Calculated properties

With r2SCAN+rVV10, we obtain for hexagonal zirconium silicide (ZrSi2) [P6222, #180] a shear modulus of 105 GPa and an elastic modulus (E) of 251 GPa. Measurements on ZrSi2 (Cmcm) find a Young's modulus of 259.97 GPa.
Calculations on orthorhombic Ca-La-Pd compound CaLaPd2 [Pmc21, #26] with r2SCAN meta-GGA yield a bulk modulus K of 64 GPa.
Calculations on Hf9N10H2 [P-3m1] with r2SCAN meta-GGA yield a magnetic moment of 0.0 μB/atom.
Calculations on rhombohedral Mg3Sc2Al8Te8S10 [R-3m, #166] with HSE06+D3 yield a magnetic moment of 0.0 μB/atom.
With HSE06 hybrid DFT, we obtain for cubic GeWO4 [P213, #198] a cell volume per atom of 19 A^3/atom.
Calculations on LaLu(BO3)2 [R-3] with an estimate of Ce³⁺'s light (r2SCAN+U ΔSCF and a learned potential's force constants) yield an estimated Stokes shift for trivalent cerium of 0.19 eV and an est. emission FWHM per band (Ce³⁺ doublet, 300 K) of 180 meV.
Calculations on rhombohedral zinc iron tin oxide (Zn11Fe6Sn6O32) [R32, #155] with r2SCAN+U yield a calculated Eg of 2.1 eV.
Calculations on trigonal Ca2ZnAl2GeSi2 [P3m1, #156] with r2SCAN meta-GGA yield an average energy of a set of vacancies of 1.93 eV.
Calculations on triclinic Al7TiV7BO28 [P1, #1] with HSE06 hybrid DFT (remark: the magnetic order is undecided) yield a highest magnetic moment on any atom of 1.46 Bohr magnetons, a magnetisation μ0M of 0.12 T and a FM stabilisation energy against the most favourable competing order of -4 meV per magnetic atom.
Calculations on trigonal Si3AsH6 [P-3, #147] with DD-RSH-CAM with spin-orbit coupling yield a calculated Eg of 6.5 eV.
Calculations on triclinic cesium gallium hydride (CsGaH3) [P-1, #2] with r2SCAN meta-GGA yield a magnetic moment of 0.0 μB/atom.
With r2SCAN meta-GGA, we obtain for tetragonal LiSr2TeF3 [P4/nmm, #129] a ρ of 4.47 g cm⁻³ and a crystal binding energy relative to isolated atoms of 4.71 eV per atom.
Calculations on zircon-type ScVO4 [I41/amd, #141] with r2SCAN meta-GGA yield a calculated min. direct gap of 3.02 eV. In experiments on it, the optical gap is 3.49 eV (77 K, lowest band of the luminescence excitation spectrum).
Calculations on monoclinic LiMgCd2BeInS6 [P2/m, #10] with HSE06, intrinsic part, bands filled at 300 K yield a spin Hall conductivity (HSE06) of 0 ħ/e S/cm and a HSE06 intrinsic SHC for a spin current polarized along its flow direction of 1 ħ/e S/cm.
Calculations on trigonal calcium aluminum selenide (CaAl2Se4) [P-3m1, #164] with r2SCAN+rVV10 yield a cell volume per atom of 26 A^3/atom.
Calculations on Hf2AuB3 [Cmcm] with r2SCAN meta-GGA yield a ρ of 13.60 g cm⁻³, a formation energy with respect to competing phases of 60 meV per atom, a crystal binding energy relative to isolated atoms of 6.68 eV per atom and an electronic DOS g(EF) of 0.17 per eV per atom.
Calculations on the (201) face of monoclinic Ni-Al compound NiAl3 [C2/m, #12] (spin-paired calculation) with r2SCAN meta-GGA yield a γ_surf of 1.3 J/m2.
With r2SCAN meta-GGA, we obtain for monoclinic ScHf2ZrC2N2 [P21/m, #11] an E_form of -1.6 eV per atom.
Calculations on FeCr3N2 [P4/nmm] with r2SCAN meta-GGA (remark: the magnetic order is undecided) yield a highest magnetic moment on any atom of 2.72 Bohr magnetons, a magnetisation μ0M of 0.00 T and an absolute DOS spin polarization at EF of 0.00 %.
With DD-r2SCANH with spin-orbit coupling, we obtain for GeSeS [C2/c] a calculated Eg of 3.2 eV.
With r2SCAN+U, we obtain for hexagonal strontium vanadium oxide (Sr5V3O13) [P-6, #174] (spin-paired calculation) a ρ of 4.05 g cm⁻³.
With r2SCAN meta-GGA, we obtain for the (010) surface of Ni7O8 [Cmmm] (remark: may be polar) a γ_surf of 1.2 J/m2.
With r2SCAN+rVV10, we obtain for K3BiO [Cm] a cell volume per atom of 31 A^3/atom.
With r2SCAN meta-GGA, we obtain for alpha-MoO3·H2O a magnetic moment of 0.0 μB/atom.